Calculated properties

Formula; Symmetry; System; Functional; Remark; Result; lab value
TaTi2C3; P-3m1, no. 164; -; SevenNet-0 (machine-learned potential); -; volume 10.6 Å³/atom; -
hexagonal BN; -; two-dimensional crystal, 5 layers; HSE06; -; ionization energy 6.59 eV; -
ScNi2Ge2; I4/mmm, no. 139; (100) surface, 7.7 Å film; r2SCAN+rVV10; doubtful: it includes the strain energy of another functional's geometry; surface energy 1.89 J/m2; -
BaZrO3; R-3, no. 148; -; r2SCANh; -; calculated band gap 5.72 eV; BaZrO3 (perovskite, Pm-3m): band gap = 5.0 eV (powder, optical spectroscopy)
Rb3AuI2; I4/mmm; -; r2SCAN+D4; -; formation energy -1.31 eV/atom; -
TiW; I4/mmm; -; PBEsol; -; density of states within about 0.4 eV of the Fermi level 1.325 states/eV per atom; -
Au8In2Ge; Immm, no. 71; (001) surface, 17.7 Å film; r2SCAN; -; "mean distance to the nearest neighbour 2.790 Å; distance between the film's outermost nuclei 15.96 Å; shortest distance between two atoms 2.626 Å"; -
Sc4SnBiN2; P-6m2, no. 187; (11-20) surface, 6.6 Å film; HSE06; -; work function 3.43 eV; -
Zr8Ni2AlGa; P422; -; PBEsol; -; volume 18.9 Å³/atom; -
SrSn2Te3; P-3m1, no. 164; (11-20) surface, 6.8 Å film; PBEsol; -; ionization energy 3.92 eV; -
Ca2Pt7ZnP3; I-4m2, no. 119; V_P⁰ (4-fold site), 26-atom cell; HSE06; -; density of states within about 0.4 eV of the Fermi level 0.240 states/eV per atom; -
Co4PdNi3; C2/m, no. 12; (010) surface, 3.8 Å film; r2SCAN; doubtful; spin polarisation near the Fermi level -72.80 %; -
SrCaY4S8; R3m, no. 160; -; HSE06; -; "calculated widest gap near the Fermi level 3.480 eV; calculated gap between filled and empty levels 3.480 eV"; -
Hf2Au8Zn; Immm, no. 71; (010) surface, 9.8 Å film; HSE06; doubtful: it includes the strain energy of another functional's geometry; surface energy 1.25 J/m2; -
TiTaNi2Si2; Amm2, no. 38; -; r2SCAN; -; "lattice constant a 3.230 Å; lattice constant b 3.930 Å; lattice constant c 12.80 Å"; -
CaLa3Pt2; Pmc21; neutral La-on-Ca antisite, 24-atom cell; r2SCAN; -; "mean outward shift of the defect site's first shell of neighbours -0.079 Å; largest shift of a host atom 0.143 Å"; -
SrMg2V2O8; R3m, no. 160; -; PBEsol+U; doubtful; hole mass (harmonic mean over directions) 1.984 m_e; -
RbMnI3; P-1; neutral I vacancy (2-fold site), 30-atom cell; PBEsol; -; "net spin moment of the cell 1 μB; largest spin moment on one atom 4.307 μB"; -
SrSn2Ge2; P-3m1, no. 164; -; r2SCAN; -; density of states within about 0.2 eV of the Fermi level 0.238 states/eV per atom; -
Co4Pd3Mn2; C2/m, no. 12; -; r2SCAN; -; calculated band gap 0.00 eV; -
Pd2Sn4Sb; R-3m, no. 166; -; SevenNet-0 (machine-learned potential); -; volume 24.6 Å³/atom; -
AuSn3Sb; P21/c, no. 14; (100) surface, 9.6 Å film; r2SCAN; -; work function 4.35 eV; -
CdGa2HfO6; P-3m1; (10-10) surface, 11.9 Å film; HSEsol; -; ionization energy 6.55 eV; -
TiAu2; I4/mmm, no. 139; Y_Ti, 1 in 9; SevenNet-l3i5 (machine-learned potential); -; substitution energy -0.83 eV; -
Ra2ScSbO6; Fm-3m, no. 225; Mg_Sc, 1 in 4; r2SCAN+rVV10; -; substitution energy 4.92 eV; -
Nb2Mn3Ir; P63/mmc, no. 194; Mn_Nb⁰, 36-atom cell, from the pure elements; TM; doubtful: it includes the strain energy of another functional's geometry; formation energy 1.15 eV; -
Pd3CuAu4; Cmmm; -; PBEsol; -; volume 15.4 Å³/atom; -
Pb2SSe; Pm, no. 6; Br_S (site 2 of 3), 1 in 6; HSE06; doubtful; substitution energy 0.20 eV; -
Ca4AuGa3; Pmm2, no. 25; In_Au, 1 in 4; r2SCAN; -; density of states within about 0.4 eV of the Fermi level 0.601 states/eV per atom; -
CoNi2; C2/c, no. 15; (001) surface, 12.0 Å film; HSE06; doubtful: it includes the strain energy of another functional's geometry; surface energy 1.68 J/m2; -
CaC6; P63/mmc, no. 194; La_Ca, 1 in 8; MS-B86bl; -; density of states within about 0.4 eV of the Fermi level 0.201 states/eV per atom; -
Nb3V3GeSi2; P-62m; -; PBEsol+DMFT; -; "largest lasting moment of a d shell in the paramagnet 0.639 μB; largest instantaneous moment of a d shell 1.969 μB; mass enhancement of the quasiparticles 1.494"; -